Simulation summary

Task: estimate the GW (G₀W₀@HSE06) result for Al₂AsGaP₂ in P3m1, #156 (under an applied pressure of 2 GPa).
Answer: calculated smallest direct gap 3.025 eV

Q: What does PBEsol+D3(BJ) give for BaCaOS in P6₃mc, #186 (remark: doubtful)?
A: The hole mass (harmonic mean over directions) is 2.683 m_e.

Task: estimate the AM05 result for AuTi in P4/mmm, #123.
Answer: calculated band gap 0.00 eV

Q: What does mBEEF give for NOSb in Cc, #9?
A: The volume is 20.3 Å³ per atom.

Task: estimate the LAK result for LiLu₂O₆Ru in P2₁/c, #14.
Answer: largest spin moment on one atom 2.174 μB

Q: What does r2SCAN give for Nb3CuAu2Zn6 in Cmmm (-2.4% uniaxial strain along [010])?
A: The lattice constant a is 4.059 Å, the lattice constant b is 11.77 Å, the lattice constant c is 7.648 Å, the density is 10.26 g/cm³, the mean distance to the nearest neighbour is 2.674 Å and the shortest distance from Cu to its first shell of neighbours is 2.642 Å.

In the lab, unstrained AgLaOSe (P4/nmm) shows a = 4.125, c = 9.3 Å.
Task: estimate the r2SCAN result for AgLaOSe in P4/nmm, #129 (uniaxial strain ∥ [001]: +2%).
Answer: lattice constant a 4.109 Å, lattice constant c 9.609 Å, density 6.997 g/cm³, mean distance to the nearest neighbour 2.588 Å, shortest distance from O to its first shell of neighbours 2.391 Å and longest distance from O to its first shell of neighbours 2.391 Å

Q: What does PET-MAD-S 1.6 (machine-learned potential) give for PtV₅ in Cmmm, #65?
A: The volume is 13.5 Å³ per atom.

Q: What does r2SCAN give for Ag₅Pd in R32, #155 (with the lattice vectors of Ag₅In)?
A: The lowest optical phonon at the zone centre (negative if imaginary) is 61.41 cm⁻¹.

Q: What does r2SCAN give for SiO2 in P21/c (-0.8% biaxial strain in the (001) plane)?
A: The energy relative to the unstrained cell is -0.633 meV/atom and the mean in-plane stress, positive in tension is -0.167 GPa.

Task: estimate the r2SCAN result for GeNbNi in P4/nmm, #129.
Answer: density of states within about 0.2 eV of the Fermi level 0.811 states/eV per atom, Drude plasma energy (mean over directions) 3.726 eV, Drude plasma energy (in the basal plane) 3.044 eV, Drude plasma energy (along c) 4.807 eV, resistivity times mean free path, ρλ (mean over directions) 12.12 10⁻¹⁶ Ω m² and resistivity times mean free path, ρλ (in the basal plane) 17.52 10⁻¹⁶ Ω m²

Q: What does PBEsol give for Al₅As₂PSb₂ in R3m, #160?
A: The formation energy is -0.29 eV per atom.

Q: What does PBEsol give for In₅N₄Sb in I4̄, #82?
A: The lowest optical phonon at the zone centre (negative if imaginary) is 70.00 cm⁻¹.

Q: What does SevenNet-l3i5 (machine-learned potential) give for C₂Ga₂Mo₃Ti in P3m1, #156?
A: The formation energy is -0.37 eV per atom.

Task: estimate the PBEsol result for Li2ReCl6 in R-3 (remark: doubtful).
Answer: mean electron effective mass 2.14 electron masses

Task: estimate the r2SCAN result for Be₅Ti in P6/mmm, #191 (with the lattice vectors of Be₅Hf).
Answer: resistivity from phonons at 300 K (in the basal plane) 30.13 μΩ cm, resistivity from phonons at 300 K (along c) 29.82 μΩ cm, electron-phonon coupling constant λ 0.343 and electrons' mean free path at 300 K 7.565 nm

Q: What does HSEsol give for HfO₈Si₂Zr in I4̄, #82?
A: The calculated band gap is 6.02 eV.

Q: What does r2SCAN+rVV10 give for HfNbRu₃Ta in P4mm, #99?
A: The formation energy is -0.47 eV per atom.

Q: What does vdW-DF3-opt2 give for AsBa₂BiOSr₂ in Imm2, #44?
A: The hole mass (harmonic mean over directions) is 0.246 m_e, the shear modulus (Hill average) is 21.89 GPa, the Young's modulus (Hill average) is 55.24 GPa, the highest zone-centre vibration of the computed cell is 305.4 cm⁻¹, the Poisson's ratio (Hill average) is 0.262 and the longitudinal speed of sound in a polycrystal is 3.512 km/s.

Q: What does PBEsol give for HgTiO3 in R-3?
A: The formation energy is -1.97 eV per atom.

Q: What does Stillinger-Weber (force field) give for Cd₃SeTe₅Zn₃ in P3m1, #156 (under an applied pressure of 1.5 GPa)?
A: The volume is 29.1 Å³ per atom.

Q: What does LDA give for S₃SiTl in P3̄1m, #162?
A: The shear modulus (Hill average) is 17.04 GPa, the Young's modulus (Hill average) is 44.27 GPa, the elastic constant C11 is 103.2 GPa, the elastic constant C12 is 39.55 GPa and the elastic constant C13 is 13.54 GPa.

Task: estimate the BEEF-vdW result for ordered AlP₀.₂₅As₀.₇₅ in C2/m, #12.
Answer: density of states within about 0.4 eV of the Fermi level 0.358 states/eV per atom

Task: estimate the r2SCAN result for CsCl-type burnt lime.
Answer: energy relative to the rocksalt structure 473.3 meV/atom

Q: What does r2SCAN give for Rh₃Sb in P6₃/mmc, #194?
A: The lattice constant a is 5.610 Å, the lattice constant c is 4.446 Å, the density is 11.80 g/cm³ and the mean distance to the nearest neighbour is 2.742 Å.

Q: What does optB88-vdW give for Al₄As₃Ga₂N₃ in P3m1, #156?
A: The volume is 17.0 Å³ per atom.

Task: estimate the SevenNet-0 (machine-learned potential) result for AuCuRb₂Se₂ in C2/m, #12.
Answer: shear modulus (Hill average) 7.03 GPa, Young's modulus (Hill average) 18.39 GPa, Poisson's ratio (Hill average) 0.307, longitudinal speed of sound in a polycrystal 2.324 km/s, transverse speed of sound in a polycrystal 1.226 km/s and elastic Debye temperature 124.9 K

Task: estimate the r2SCAN result for F₄LuS₄Sc₃ in I4mm, #107 (remark: without LO-TO splitting).
Answer: highest zone-center phonon frequency 430 cm⁻¹

Q: What does r2SCAN give for CrIr₆Mo₂Zn₃ in Cmmm, #65?
A: The volume is 13.9 Å³ per atom.

Task: estimate the PET-MAD-S 1.6+D3(BJ) (machine-learned potential) result for BTeF in R3m.
Answer: elastic constant C44 8.48 GPa and Poisson's ratio (Hill average) 0.216

Task: estimate the PBEsol result for CsBrF6 in R-3m (on the lattice of CsClF6).
Answer: calculated band gap 3.85 eV

Q: What does MACE-MPA-0 (machine-learned potential) give for Fe₄Pt₅ in I4/mmm, #139 (remark: doubtful: the cell is unstable against strain in DFT)?
A: The elastic constant C44 is 122.0 GPa, the Poisson's ratio (Hill average) is 0.313, the longitudinal speed of sound in a polycrystal is 4.609 km/s, the transverse speed of sound in a polycrystal is 2.404 km/s and the elastic Debye temperature is 329.5 K.